DFT results

compound	space group	system	functional	remark	result	experiment
tetragonal LaLu$_{2}$In	P4/mmm, #123	-	MACE-MPA-0 (machine-learned potential)	-	frequency of the lowest Γ-point optical mode (negative values denote imaginary frequencies) 52.25 cm⁻¹	-
tetragonal AuAgBi$_{4}$	P4/mmm, #123	-	DFT-PBEsol	-	N(E) within ~0.2 eV of E$_{F}$ 0.319 states/eV per atom	-
orthorhombic MgRhPtAu	Pmmm, #47	-	DFT-PBEsol	-	cell volume per atom 15.2 Å^3/atom	-
tetragonal Zr$_{4}$PtGa	I422, #97	-	HSE12s	-	cell volume per atom 20.3 Å^3/atom	-
cubic Cu$_{2}$AlSi	Fm$\bar{3}$m, #225	-	SevenNet-l3i5 (machine-learned potential)	without LO-TO splitting	ω$_{max}$(Γ) 269 cm⁻¹	-
tetragonal Zn$_{3}$WN$_{4}$	I$\bar{4}$2m, #121	(100) in-plane biaxial strain of -2%	hybrid DFT (HSE06)	-	theoretical energy gap 3.20 eV	unstrained Zn3WN4 (Pmn21): band gap = 4.0 eV (powder, diffuse reflectance)
hexagonal ZrAuGa	P6$_{3}$mc, #186	-	PET-OMat-S (machine-learned potential)	without LO-TO splitting	ω$_{max}$(Γ) 203 cm⁻¹	-
trigonal Ti$_{5}$NbCN$_{5}$	P3m1, #156	-	HSE03	-	N(E) within ~0.4 eV of E$_{F}$ 0.305 states/eV per atom	-
tetragonal BaSr$_{2}$Mg	P4mm, #99	-	hybrid DFT (HSE06)	-	N(E) within ~0.2 eV of E$_{F}$ 1.111 states/eV per atom; average band velocity magnitude at E$_{F}$ 2.167 10⁵ m/s	-
tetragonal Nb$_{8}$Ag	I4/mmm, #139	-	r2SCAN+SOC	-	N(E) within ~0.2 eV of E$_{F}$ 0.932 states/eV per atom	-
tetragonal SrCu$_{2}$GeP	I4mm, #107	-	MACE-MPA-0 (machine-learned potential)	-	K$_{0}$ 71 GPa	-
trigonal TaMo$_{3}$Se$_{7}$Te	P3m1, #156	under an applied pressure of 4.5 GPa	r2SCAN+D3(BJ)	-	theoretical energy gap 0.00 eV	-
tetragonal WRuAl	I4mm, #107	-	DFT (r2SCAN)	-	phonon contribution to the basal-plane electrical resistivity at 300 K 14.41 uOhm cm; phonon-limited electrical resistivity ρ$_{c}$ at 300 K 16.68 uOhm cm; λ 0.385; electron mean free path λ (300 K) 10.74 nm	-
tetragonal BaCuZn$_{3}$	I4mm, #107	constrained to the BaPtZn$_{3}$ lattice	DFT-PBEsol	-	N(E) within ~0.2 eV of E$_{F}$ 0.622 states/eV per atom; directionally averaged bare plasma frequency 5.112 eV; free-carrier plasma energy in the ab plane 5.491 eV; unscreened plasma frequency along c 4.252 eV; ρ$_{0λ}$ averaged over transport directions 11.86 10⁻¹⁶ Ω m²; ρλ perpendicular to the c-axis 10.18 10⁻¹⁶ Ω m²	-
monoclinic BaHOAt	C2/m, #12	-	DFT-PBEsol	-	enthalpy of formation -1.88 eV atom⁻¹	-
orthorhombic NaBiHf$_{2}$O$_{6}$	Imm2, #44	+2% [001] uniaxial strain	HISS+SOC	-	theoretical minimum vertical band gap 4.893 eV; ΔE vs. the undeformed cell 2.722 meV atom⁻¹; uniaxial stress (+ tensile, − compressive) 3.382 GPa	-